Computed values

When the rubidium sodium cerium sulfide Rb$_{2}$NaCe$_{3}$S$_{6}$ in C2/m is calculated with PET-OMat-S (machine-learned potential), the formation energy is -1.75 eV per atom.

When InGa$_{2}$P$_{2}$Sb in Cm is calculated with PET-OMAD-S (machine-learned potential), the volume is 24.3 Å³ per atom.

When CaIn2PbI6 in R3 is calculated with AK13, the mean electron effective mass is 1.42 electron masses.

We ran HSE on intermetallic CrW$_{2}$ in C2/m and found that its formation energy is 0.41 eV per atom.

We ran GGA-PBEsol on Rb$_{2}$ZrClI$_{4}$Br in I4mm and found that its highest zone-centre vibration of the computed cell is 315.2 cm⁻¹.

When Ge$_{4}$RuP$_{4}$ in P1 is calculated with HSE, the lattice constant a is 5.066 Å, the lattice constant b is 5.765 Å, the lattice constant c is 6.326 Å, the density is 5.282 g/cm³, the mean distance to the nearest neighbour is 2.338 Å and the mean distance from Ge to its 4 nearest neighbours is 2.379 Å.

We ran LDA on the scandium aluminum carbide Sc$_{2}$AlC in P6$_{3}$/mmc and found that its volume is 16.7 Å³ per atom.

When Ga$_{2}$AlNAs$_{2}$ in I$\bar{4}$m2 (10 GPa) is calculated with GGA-PBEsol (remark: without LO-TO splitting), the highest zone-center phonon frequency is 498 cm⁻¹.

When In4AlSb5 in Imm2 is calculated with PET-MAD-S 1.6 (machine-learned potential), the lowest optical phonon at the zone centre (negative if imaginary) is 37.38 cm⁻¹, the mean lattice thermal conductivity at 300 K is 9.783 W/(m K) and the mean lattice thermal conductivity at 300 K with a single isotope of each element is 9.829 W/(m K).

We ran optB86b-vdW on intermetallic SrAgSn in P6$_{3}$/mmc and found that its formation energy is -0.51 eV per atom.

When the beryllium cadmium zinc selenide BeCdZn$_{2}$Se$_{4}$ in Cm is calculated with GGA-PBEsol (remark: without LO-TO splitting), the highest zone-center phonon frequency is 492 cm⁻¹.

We ran GGA-PBEsol on AlGeSb in P$\bar{3}$m1 and found that its volume is 27.5 Å³ per atom.

We ran HSE on TaMo4 in I4/m (+3.6% biaxial strain in the (001) plane) and found that its calculated band gap is 0.00 eV.

We ran CHGNet 0.3.0+D3(BJ) (machine-learned potential) on In3AlS6 in Cm (+3.6% shear strain between [100] and [010]) (remark: doubtful: the cells may differ in a second way, such as a distortion that only some of them made, so their differences needn't come from the stated change) and found that its energy relative to the unstrained cell is 0.303 meV/atom and its shear stress is 0.250 GPa.

When the yttrium silver selenide YAgSe$_{2}$ in P$\bar{3}$m1 is calculated with r²SCAN, the lowest optical phonon at the zone centre (negative if imaginary) is 39.80 cm⁻¹.

When the zirconium ruthenium silicide ZrRu$_{2}$Si in Fm$\bar{3}$m (1.5 GPa) is calculated with r²SCAN, the lowest optical phonon at the zone centre (negative if imaginary) is 222.2 cm⁻¹, the mean lattice thermal conductivity at 300 K is 16.78 W/(m K) and the mean lattice thermal conductivity at 300 K with a single isotope of each element is 19.08 W/(m K).

We ran r²SCAN on BeO2 in Pa-3 and found that its volume is 6.5 Å³ per atom.

When rock-salt ZrN in Fm-3m (+3% uniaxial strain along [111]) is calculated with vdW-DF3-opt1, the volume is 12.1 Å³ per atom. Measurements on unstrained ZrN (Fm-3m) find a volume of 11.99 Å³/atom (diffraction).

When the strontium calcium tin sulfide Sr$_{3}$Ca$_{3}$SnS$_{8}$ in R$\bar{3}$m (-1.5% uniaxial deformation along [11$\bar{2}$0]) is calculated with r²SCAN, the lowest optical phonon at the zone centre (negative if imaginary) is 72.06 cm⁻¹, the mean electronic relative permittivity is 4.528 and the long-wavelength refractive index (mean over directions) is 2.128.

When ordered TiZrGe$_{0.5}$Si$_{0.5}$ in P4mm is calculated with HSE, the calculated band gap is 0.00 eV.

When the magnesium copper zinc oxide MgCu$_{2}$Zn$_{2}$O$_{5}$ in R3m is calculated with r²SCAN (remark: without LO-TO splitting), the highest zone-center phonon frequency is 581 cm⁻¹.

We ran HSE on intermetallic WRh$_{3}$Al$_{4}$ in Pmmm (remark: without LO-TO splitting) and found that its highest zone-center phonon frequency is 423 cm⁻¹.

When SiSn in R-3m is calculated with LAK, the volume is 28.3 Å³ per atom.

When the calcium lanthanum aluminum oxide CaLa$_{2}$AlO in P4/mmm is calculated with SevenNet-0 (machine-learned potential), the bulk modulus is 63 GPa.